Calculated properties

With PET-OMat-S (machine-learned potential), we obtain for IrNi2Cu2Al5 (Cm) (-2% biaxial strain in the (001) plane) a volume of 13.5 Å³ per atom.

Calculations on MoBiCrSb3 (Pm) (ε_[100] = +1.2%, uniaxial) with PW91 (remark: doubtful) yield a volume of 25.6 Å³ per atom.

With GFN1-xTB (tight binding), we obtain for NiSi2 (Fm-3m) a volume of 15.0 Å³ per atom. In the lab, NiSi2 (Fm-3m) shows a volume of 13.17 Å³/atom (diffraction).

With revPBE, we obtain for ordered IrGe0.25Si0.75 (Pm) a volume of 15.0 Å³ per atom.

Calculations on D022 VAl3 (I4/mmm) (+3.6% biaxial strain in the (001) plane) with PBEsol yield a volume of 15.3 Å³ per atom.

Calculations on AuScH2F2 (R3m) with MACE-MPA-0+D3(BJ) (machine-learned potential) (remark: doubtful: it relaxed to a cell whose proportions differ from the given one's by over 8%) yield a volume of 15.5 Å³ per atom.

With PET-MAD-S 1.6 (machine-learned potential), we obtain for TaBiSr2O6 (Amm2) a volume of 16.7 Å³ per atom.

With rev-vdW-DF2, we obtain for Sn2MoTaS8 (Pmm2) (under biaxial strain of -0.5% in the (010) plane) a volume of 21.6 Å³ per atom.

Calculations on Mg6O5S (P2/m) with PBEsol yield a volume of 10.7 Å³ per atom.

Calculations on TlCsBr3 (Pm-3m) with SevenNet-0 (machine-learned potential) yield a volume of 40.6 Å³ per atom.

With PBE+D3(BJ), we obtain for portlandite (CaH2O2) (under biaxial strain of +1.5% in the (0001) plane) a volume of 10.8 Å³ per atom. Experiment gives unstrained CaH2O2 (P-3m1) a volume of 10.96 Å³/atom (diffraction).

Calculations on cubic rubidium hexabromostannate (under biaxial strain of +0.5% in the (110) plane) with PET-OMat-S+D3(BJ) (machine-learned potential) yield a volume of 34.3 Å³ per atom.

Calculations on Sn2Li2C3 (R3m) (at 6 gigapascals) with PBE+D3 yield a volume of 13.4 Å³ per atom.

With PET-OMat-S (machine-learned potential), we obtain for cubic cesium tin bromide a volume of 41.1 Å³ per atom.

With PBEsol, we obtain for ordered In0.5Ga0.5P0.75Sb0.25 (Amm2) (Pm ordering) a volume of 24.7 Å³ per atom.

With vdW-DF-cx, we obtain for PtSTe (P3m1) a volume of 20.7 Å³ per atom.

With PBE, we obtain for 2H-AuAlO2 (P63/mmc) a volume of 11.5 Å³ per atom.

Calculations on tantalum arsenide (TaAs) (I41md) with PBE yield a volume of 17.6 Å³ per atom.

With PBEsol, we obtain for CuTi (P-6m2) a volume of 13.8 Å³ per atom. Experimentally, CuTi (P4/mmm) has a volume of 14.08 Å³/atom (diffraction).

With PBEsol, we obtain for tantalum trialuminide (TaAl3) (P4/mmm) a volume of 16.4 Å³ per atom. Measurements on TaAl3 (I4/mmm) find a volume of 15.75 Å³/atom (293 K, diffraction).

Calculations on Li6NBr3 (I4/m) (ε_[100] = -1.5%, uniaxial) with CHGNet 0.3.0 (machine-learned potential) yield a volume of 18.0 Å³ per atom. In experiments on unstrained Li6NBr3 (Fm-3m), the volume is 17.59 Å³/atom (diffraction).

Calculations on cubic aluminum nitride (F-43m) with r2SCAN yield a volume of 10.4 Å³ per atom. Experiment gives AlN (P63mc) a volume of 10.43 Å³/atom (diffraction).

With SevenNet-l3i5 (machine-learned potential), we obtain for magnesium germanium phosphide (MgGeP2) (Pna21) a volume of 22.6 Å³ per atom.

Calculations on ordered Hf0.5Zr0.5NbO4 (C2/m) with PBE yield a volume of 12.5 Å³ per atom.

With PBEsol, we obtain for Al2RhIr (P4/mmm) (under biaxial strain of -1% in the (001) plane) a volume of 13.1 Å³ per atom.

Calculations on NaTi2CAs (P4mm) with RPBE yield a volume of 20.4 Å³ per atom.

With PBE, we obtain for Au5Ba (P6/mmm) a volume of 22.8 Å³ per atom. As measured, it has a volume of 21.23 Å³/atom (diffraction).

Calculations on Ni3PtGeSi3 (Pm) (at 9 gigapascals) with PBE yield a volume of 12.8 Å³ per atom.

With r2SCAN, we obtain for ZrTiN2 (R-3m) a volume of 10.8 Å³ per atom.

With PBEsol, we obtain for L12 trinickel silicide a volume of 10.4 Å³ per atom.

With GFN1-xTB (tight binding), we obtain for GeSi8C3 (Cm) (+1% uniaxial strain along [001]) a volume of 17.3 Å³ per atom.

Calculations on ordered Mg0.5Zn0.5In2O4 (F-43m) (at 9 gigapascals) with PET-OMat-S+D3(BJ) (machine-learned potential) yield a volume of 12.3 Å³ per atom.